GGA-PBE run on Ca2MgZn3O6 [R3], -1% biaxial strain in the (0001) plane finished: volume = 13.8 Å³ per atom
SevenNet-0 (machine-learned potential) run on HfZrGe2O8 [I-4], -0.75% biaxial strain in the (001) plane finished: volume = 10.6 Å³ per atom
PET-OMat-S+D3(BJ) (machine-learned potential) run on CsRbPb2I6 [P4/mmm] finished: volume = 49.7 Å³ per atom
GGA-PBE run on cubic lead hafnate, started as Pm-3m finished: volume = 14.4 Å³ per atom [lab value: PbHfO3 (Pbam): volume 13.97 Å³/atom (diffraction)]
LDA run on ordered Ge0.5Si0.5O2 [Cmmm], -1.5% biaxial strain in the (001) plane finished: volume = 8.2 Å³ per atom
LDA run on Ga2NP [P3m1], -1% biaxial strain in the (0001) plane finished: volume = 15.1 Å³ per atom
MACE-MPA-0 (machine-learned potential) run on ZrTa3Nb4N8 [P3m1] finished: volume = 11.0 Å³ per atom
GGA-PBE run on SiSb [P-6m2] finished: volume = 22.1 Å³ per atom